Simulation summary

V$_{8}$MnAu$_{2}$Al (Pmmm) by PBE → largest spin moment on one atom 2.730 μB
BaVO$_{2}$H (P4/mmm) by sX-LDA → largest spin moment on one atom 1.903 μB
C$_{4}$H$_{12}$Br$_{4}$FeP (F$\bar{4}$3m) by rVV10 → largest spin moment on one atom 3.673 μB
Zn$_{6}$MnO$_{8}$ (Fm$\bar{3}$m) by B3LYP → largest spin moment on one atom 2.931 μB
C$_{12}$H$_{16}$Cl$_{2}$CuN$_{4}$O$_{2}$ (P$\bar{1}$) by rVV10 → largest spin moment on one atom 0.538 μB
CuMnO2 (P-1), +2% uniaxial strain along [100] by MS0 → largest spin moment on one atom 3.673 μB; vs measured: unstrained CuMnO2 (triclinic, magnetically ordered, P-1): ordered moment = 3.05 μB (powder, for Mn, earlier neutron diffraction)
HfZrMoTiO$_{8}$ (P222), uniaxial strain ∥ [010]: +1.6%, transverse dimensions constant by vdW-DF-cx → largest spin moment on one atom 1.475 μB
Ag2CrS2F (P-3m1), spins parallel by PBEsol → largest spin moment on one atom 2.896 μB
Cs$_{3}$MnO$_{4}$ (I$\bar{4}$2m), constrained to the Cs$_{3}$ReO$_{4}$ lattice by r2SCAN → largest spin moment on one atom 1.700 μB
Ca2NiN2 (I4/mmm), +1.2% shear strain between [001] and [110] by PBEsol (remark: doubtful: it relaxed to a cell whose proportions differ from the given one's by over 8%) → largest spin moment on one atom 0.912 μB, energy relative to the unstrained cell 0.247 meV/atom, shear stress 0.442 GPa
LaMnSbO$_{6}$ (P312), (0001) biaxial strain, ε = +1% by HISS → largest spin moment on one atom 2.821 μB
CrMn$_{2}$Cl$_{6}$ (C2/m) by rev-vdW-DF2 → largest spin moment on one atom 4.431 μB